Simulation summary

HSE06 predicts that C1 F1 N2 Sc1 (C2/c) has a theoretical minimum vertical gap between the valence and conduction bands of 4.93 eV, a ρ_calc of 2.48 g/cm^3 and an energy above the convex hull of competing phases of 16 meV atom⁻¹. r2SCAN+rVV10 predicts that B2 H2 O5 Sn1 (Cm) has a theoretical minimum vertical gap between the valence and conduction bands of 4.48 eV. HSE06 predicts that Hf1 N2 Sr1 (P6₃/mmc) has a theoretical minimum vertical gap between the valence and conduction bands of 2.01 eV. HSE06 gives Hf1 S3 (P2₁/m) a theoretical minimum vertical gap between the valence and conduction bands of 2.02 eV. In experiments on Hf1 S3 (monoclinic ZrSe3-type, P21/m), the smallest direct gap is 2.3 eV (nanostructure, UV-vis-NIR absorption). r2SCAN gives RbBa4B3N6 (Im-3m) a theoretical minimum vertical gap between the valence and conduction bands of 2.88 eV. r2SCAN gives Ag3BrCl2 (P-3m1) a theoretical minimum vertical gap between the valence and conduction bands of 1.63 eV. HSE06 predicts that Be1 Ge1 N2 (P-4m2) has a theoretical minimum vertical gap between the valence and conduction bands of 4.36 eV. As measured, Be1 Ge1 N2 (Pmc21) has a band gap of 4.9 eV (powder, diffuse reflectance). HSE06 predicts that As2 O1 (Pmn2₁) has a theoretical minimum vertical gap between the valence and conduction bands of 1.64 eV. HSE06 predicts that Cl6 Ge1 Pb2 (P2₁/c) has a theoretical minimum vertical gap between the valence and conduction bands of 4.52 eV. HSE06 gives rhombohedral YOCl a theoretical minimum vertical gap between the valence and conduction bands of 6.26 eV. HSE06 predicts that Br2 Mg1 (Ibam) has a theoretical minimum vertical gap between the valence and conduction bands of 5.35 eV. When Br2 Mg1 (P-3m1) is measured, the band gap is 8.2 eV. HSE06 predicts that P2 S6 Sn2 (R-3) has a theoretical minimum vertical gap between the valence and conduction bands of 2.29 eV. r2SCAN predicts that S1 V1 (P6₃/mmc) has a theoretical minimum vertical gap between the valence and conduction bands of 1.25 eV. HSE06 gives RbK2(TeO3)F (Cm) a theoretical minimum vertical gap between the valence and conduction bands of 5.18 eV. HSE06 predicts that beta-GaO(OH) has a theoretical minimum vertical gap between the valence and conduction bands of 5.30 eV. When GaO(OH) (Pnma) is measured, the band gap is 4.9 eV (nanostructure, UV-vis absorption). HSE06 predicts that F4 O2 Pb1 U1 (C2/m) has a theoretical minimum vertical gap between the valence and conduction bands of 4.13 eV. r2SCAN+D4 gives HgMoO4 (I41/amd) a theoretical minimum vertical gap between the valence and conduction bands of 3.48 eV. r2SCAN+rVV10 gives As4 La1 Y1 (Cc) a theoretical minimum vertical gap between the valence and conduction bands of 1.03 eV. HSE06 predicts that ordered Ga₀.₅Al₀.₅N (P3m1) has a theoretical minimum vertical gap between the valence and conduction bands of 4.24 eV, a ρ_calc of 4.76 g/cm^3 and an energy above the convex hull of competing phases of 8 meV atom⁻¹. HSE06 predicts that In1 Na1 O3 Rb2 (Cmme) has a theoretical minimum vertical gap between the valence and conduction bands of 3.23 eV, a ρ_calc of 4.33 g/cm^3 and an energy above the convex hull of competing phases of 22 meV atom⁻¹. r2SCAN+rVV10 gives ScC2N3Te (Pmma) a theoretical minimum vertical gap between the valence and conduction bands of 1.28 eV. r2SCAN+rVV10 gives ordered In₀.₅Ga₁.₅O₃ (Cm) a theoretical minimum vertical gap between the valence and conduction bands of 2.67 eV. Experiment gives In0.5Ga1.5O3 (alloy, monoclinic beta-Ga2O3 type (dominant), C2/m) a band gap of 4.55 eV (film). HSE06+D3 gives Li1 Na1 Te1 (Pnma) a theoretical minimum vertical gap between the valence and conduction bands of 3.62 eV, a ρ_calc of 3.95 g/cm^3 and an energy above the convex hull of competing phases of -54 meV atom⁻¹. HSE06 predicts that rhombohedral GeSb₂Te₄ has a theoretical minimum vertical gap between the valence and conduction bands of 0.66 eV. HSE06 predicts that beta-SnB₄O₇ has a theoretical minimum vertical gap between the valence and conduction bands of 5.46 eV. HSE06 gives Fe3 S4 Se2 (P2₁/c) a theoretical minimum vertical gap between the valence and conduction bands of 2.42 eV. r2SCAN+D4 gives Ag1 I1 (F-43m) a theoretical minimum vertical gap between the valence and conduction bands of 1.82 eV. Experimentally, it has a band gap of 2.8 eV (zincblende). HSE06 gives ZnSiO₃ ilmenite a theoretical minimum vertical gap between the valence and conduction bands of 6.18 eV. r2SCAN gives La1 O1 P1 Zn1 (P4/nmm) a theoretical minimum vertical gap between the valence and conduction bands of 0.91 eV. Experiment gives it a band gap of 1.5 eV (approximate). r2SCAN+D3 gives Y(NH2)3 (R-3) a theoretical minimum vertical gap between the valence and conduction bands of 3.19 eV. HSE06 predicts that tetragonal YNbO₄ has a theoretical minimum vertical gap between the valence and conduction bands of 5.74 eV and a ρ_calc of 5.53 g/cm^3. As measured, it has a density of 5.7 g/cm³ (fergusonite, tetragonal, natural mineral). As measured, YNbO4 (C2/c) has a band gap of 4.4 eV (transmittance). HSE06 gives rocksalt LiI a theoretical minimum vertical gap between the valence and conduction bands of 5.40 eV. As measured, it has a band gap of 6.4 eV.